Computed values

HSE06 run on TiSiO4 (space group No. 216) finished: theoretical smallest valence-to-conduction band separation at the same k-point = 6.20 eV, volumetric mass density = 1.91 g/cm3, energy above the lowest-energy combination of other phases = 36 meV per atom
r2SCAN run on α-NbO2 (space group No. 88) finished: theoretical smallest valence-to-conduction band separation at the same k-point = 0.80 eV, theoretical band gap including spin-orbit coupling = 0.71 eV [measured: band gap 0.88 eV]
HSE06 run on alpha-PbO2-type GeO2 finished: theoretical smallest valence-to-conduction band separation at the same k-point = 3.98 eV, theoretical band gap including spin-orbit coupling = 3.98 eV [measured: GeO2 (rutile, P42/mnm): band gap 4.68 eV (10 K, optical absorption), optical gap 5.35 eV (direct-allowed transition)]
HSE06 run on CsLa3O5 (space group No. 62) finished: theoretical smallest valence-to-conduction band separation at the same k-point = 5.02 eV
HSE06 run on Sr2CuFeO6 (space group No. 225) finished: theoretical smallest valence-to-conduction band separation at the same k-point = 0.84 eV
r2SCAN run on layered perovskite Sr2TiO4, no spin finished: theoretical smallest valence-to-conduction band separation at the same k-point = 2.60 eV
HSE06 run on Cu2Ga2Se3S (space group No. 5) finished: theoretical smallest valence-to-conduction band separation at the same k-point = 1.55 eV, theoretical band gap including spin-orbit coupling = 1.51 eV, volumetric mass density = 5.22 g/cm3, energy above the lowest-energy combination of other phases = 5 meV per atom [measured: CuGaS0.5Se1.5 (alloy, I-42d): band gap 1.87 eV (experimental value quoted from Samanta), optical gap 1.67 eV (absorption)]
HSE06 run on Ge finished: theoretical smallest valence-to-conduction band separation at the same k-point = 0.72 eV, theoretical band gap including spin-orbit coupling = 0.61 eV, volumetric mass density = 5.26 g/cm3, energy above the lowest-energy combination of other phases = -2 meV per atom [measured: density 5.33 g/cm³ (300 K)]